[PBE] α-TeVO4, [100] axis strained uniaxially by +4.5%: cell length a = 5.352 Å, cell length b = 4.972 Å, lattice parameter c = 12.71 Å, ρ_calc = 4.985 g/cm3, nearest-neighbor distance averaged over all atoms = 1.860 Å, distance from vanadium to the closest atom in its first coordination shell = 1.709 Å; vs lab value: TeVO4 (P21/c): a = 5.099, b = 4.934, c = 12.672 Å (crystal structure determination, on the paper's own axes)
[PBE] orthorhombic Ta2O5 in #65, -2% biaxial strain parallel to (100): cell volume per atom = 13.8 Å³ per atom; vs lab value: unstrained Ta2O5 (Pmmm): volume 12.73 Å³/atom (diffraction)
[rev-vdW-DF2] h-BN in #194, [0001] axis strained uniaxially by -0.75%: lowest ω_opt(Γ) (< 0 if imaginary) = 37.11 cm⁻¹
[HSE03] CuInSn2O6 in Pmm2, +1.2% uniaxial strain along [001]: theoretical energy gap = 0.00 eV
[SCAN] cubic Pb2YNbO6 in #225: electron effective mass m* = 0.29 mₑ
[r2SCAN+rVV10] tetragonal MgCu2 in #139, [100] axis strained uniaxially by +3%: electronic density of states near the Fermi level (within about 0.2 eV) = 0.305 states/eV per atom, ⟨vF⟩ = 10.90 10⁵ m/s
[PBE] orthorhombic HfZr2TiN4 in #44, +1.5% biaxial strain parallel to (001): cell volume per atom = 11.7 Å³ per atom
[RPBE+D3] B3 AlP, external pressure of 3 GPa: cell volume per atom = 19.9 Å³ per atom
[GFN1-xTB (tight binding)] rhombohedral ordered Sn0.3Ge0.7 in #160: K0 = 65 GPa
[HSEsol] monoclinic Zr3Si3N8 in #6: theoretical energy gap = 3.04 eV
[r2SCAN] Li4NH in I41/a, +2% biaxial strain in the (100) plane: static dielectric constant κ = 11.0
[PBEsol+D3] orthorhombic P in #64: cell volume per atom = 17.0 Å³ per atom; vs lab value: volume 19.03 Å³/atom (293 K, diffraction)
[HSE06@PBE] trigonal ordered In0.25Ga0.75Te in #156: theoretical smallest valence-to-conduction band gap at the same k-point = 0.840 eV
[MS2] rhombohedral YAuOSe in #160: theoretical energy gap = 0.00 eV
[PBE] hexagonal SnAu in #186, fixed SnGe cell (remark: doubtful): D(EF) = 0.594 states/eV per atom, ⟨vF⟩ = 6.905 10⁵ m/s
[PBE] MnFeNi2 in P4/mmm (remark: doubtful): degree of spin polarisation around EF = 9.78 %